Simulation summary

With SCAN, we obtain for Rb2GeH5F (I4mm, No. 107) a theoretical smallest direct gap of 2.383 eV.
Calculations on C12H24N2Te2 (P-1, No. 2) with DSH yield a theoretical smallest direct gap of 3.045 eV.
With HSE, we obtain for Bi2ZnSr3O9 (P-3m1, No. 164) (remark: doubtful) a theoretical smallest direct gap of 0.623 eV.
Calculations on CuAlTe2 (I-42d) (-2.25% uniaxial strain along [001], other dimensions held) with B3LYP yield a theoretical smallest direct gap of 2.635 eV. Experimentally, unstrained CuAlTe2 (I-42d) has a band gap of 2.06 eV.
With GW (G0W0 from PBE), we obtain for Tl2SrZn2S4 (C2/m) a theoretical smallest direct gap of 2.756 eV.
With HSE06+D3(BJ), we obtain for GeI3F (Pnma, No. 62) (at 4.5 GPa) a theoretical smallest direct gap of 2.662 eV and a hole mass (harmonic mean over directions) of 0.642 m_e.
With WC, we obtain for SrAg2GeS4 (Pmn21) (+3% biaxial strain in the (100) plane) a theoretical smallest direct gap of 1.597 eV.
Calculations on Be5Hg3S7Se (P3m1, No. 156) with B1WC yield a theoretical smallest direct gap of 1.363 eV.